| compound | symmetry | system | measured | functional | remark | result |
|---|---|---|---|---|---|---|
| Ba2La4FeCo | R3m, #160 | superlattice with 1/1 periodicity | - | DFT (r2SCAN) | - | volume 36.7 Å³ per atom |
| BaPtGaSnGe | Amm2, #38 | superlattice with 2/2 periodicity | - | DFT (PBEsol) | - | density of states within about 0.4 eV of the Fermi level 0.356 states/eV per atom |
| MnP-type NiSi | Pnma | - | - | hybrid DFT (HSE06) | - | density of states within about 0.4 eV of the Fermi level 0.184 states/eV per atom |
| CuAgO3 | P2, #3 | superlattice with 2/2 periodicity | - | DFT (r2SCAN) | - | density 6.506 g/cm³; mean distance to the nearest neighbour 1.877 Å; lattice constant a 7.962 Å; lattice constant b 3.586 Å; lattice constant c 8.014 Å; β of the conventional cell 101.7 ° |
| Ca3SiO | Pm-3m, #221 | - | Ca3SiO (Pnma): volume = 20.98 Å³/atom (diffraction) | r2SCAN+D3(BJ)-ATM | - | volume 20.4 Å³ per atom |
| InSn | P-3m1, #164 | superlattice with 4/4 periodicity | - | DFT-LDA | - | density of states within about 0.4 eV of the Fermi level 0.502 states/eV per atom |
| VMoNi4 | Pmmm, #47 | superlattice with 1/1 periodicity | - | HSE12s | - | density of states within about 0.4 eV of the Fermi level 0.518 states/eV per atom |
| CsRbBr2Cl4 | R-3m | 1 + 1 superlattice | - | SevenNet-l3i5 (machine-learned potential) | - | shear modulus (Hill average) 2.41 GPa; Young's modulus (Hill average) 6.67 GPa; elastic constant C11 10.92 GPa; elastic constant C12 8.37 GPa; elastic constant C13 4.43 GPa; elastic constant C33 32.85 GPa |
| MgSnPAs | Cc | - | - | hybrid DFT (HSE06) | - | lattice constant a 8.469 Å; lattice constant b 8.470 Å; lattice constant c 7.192 Å; density 3.948 g/cm³; mean distance to the nearest neighbour 2.546 Å; β of the conventional cell 125.7 ° |
| LaCoIn2Bi | P4/mmm | - | - | HSEsol | - | bulk modulus 74 GPa |
| SrNiAu2 | R3m, #160 | - | - | vdW-DF | doubtful: it includes the strain energy of another functional's geometry | energy of formation -0.36 eV per atom |
| TaSnS3Se | Pmc21, #26 | - | - | r2SCAN+rVV10 | - | calculated band gap 0.00 eV |